First-principles data

* CoIr2 (Cm): DFT-r2SCAN 3d-projected electron count per Co site in the occupied bands 7.6, EF-referenced center of mass of the occupied Co 3d partial DOS -2.85 eV, 5d-projected electron count per Ir site in the occupied bands 7.9, EF-referenced center of mass of the occupied Ir 5d partial DOS -3.87 eV
* C16H12FeN6S4 (P21/c): DFT-HSE06 theoretical smallest direct band-gap energy Eg,dir 0.77 eV
* Ca2HfTaAs4 (P2/m): DFT-r2SCAN E_f -1.12 eV atom⁻¹
* Tm2CuB4O10 (P21/c): r²SCAN+U cell volume per atom 8.8 Å3/atom [experimental value: volume = 8.90 Å³/atom (diffraction)]
* Rb3Au3Cl8 (C2/c): r²SCAN+rVV10 second-order elastic constant C44 10.8 GPa, second-order elastic constant C55 9.0 GPa, second-order elastic constant C66 6.6 GPa, second-order elastic constant C15 -0.2 GPa, second-order elastic constant C25 -3.8 GPa, second-order elastic constant C35 0.1 GPa
* Ag2Bi2NpS6 (C2/m): r²SCAN+rVV10 cell volume per atom 23.5 Å3/atom
* PbU3O8 (P-1): r²SCAN+U magnetization M 0.33 μ_B/atom
* KAs4O6(N3) (P6/mmm): DFT-r2SCAN hole eff. mass (ab plane) 1.9 m_e, c-axis hole effective mass 9.2 m_e
* Gd5As2O10F (P1): DFT-r2SCAN theoretical smallest direct band-gap energy Eg,dir 4.11 eV
* Pd2AuSi4 (R-3m): DFT-r2SCAN Pd 4d partial density of states at the Fermi level per eV per Pd atom 0.13, Au 5d partial density of states at the Fermi level per eV per Au atom 0.11, Si 3p partial density of states at the Fermi level per eV per Si atom 0.30
* CuIrTe4 (C2/m): DFT-HSE06 theoretical band gap including spin-orbit coupling 0.00 eV
* Ta4AlC2P (P-6m2): DFT-r2SCAN second-order elastic constant C11 364 GPa, second-order elastic constant C12 97.5 GPa, second-order elastic constant C13 171 GPa, second-order elastic constant C33 347 GPa, second-order elastic constant C44 182 GPa
* ordered Rb0.8K0.2At (Immm): r²SCAN+rVV10 Vzz at the K nucleus 0.29 ×10²¹ V/m², electric field gradient asymmetry η at the potassium nucleus 0.93, magnitude of the K quadrupole coupling constant 0.421 MHz, highest zero-field quadrupole resonance frequency of the K nuclei 0.239 MHz
* PbLaPaO2 (I4mm): DFT-r2SCAN absolute local spin moment on Pa including SOC 0.43 μ_B, net spin moment with SOC 0.60 μB per formula unit
* LaRhAuSn2 (P4/nmm): DFT-r2SCAN La 5d partial density of states at the Fermi level per eV per La atom 0.70, La 4f partial density of states at the Fermi level per eV per La atom 0.10, Rh 4d partial density of states at the Fermi level per eV per Rh atom 0.46, Au 5d partial density of states at the Fermi level per eV per Au atom 0.087, Sn 5s partial density of states at the Fermi level per eV per Sn atom 0.031, Sn 5p partial density of states at the Fermi level per eV per Sn atom 0.40
* SrLa2As3 (P-3m1): r²SCAN+rVV10 first-neighbor distance r(La–As) 3.03 angstrom, first-neighbor distance r(Sr–As) 3.19 angstrom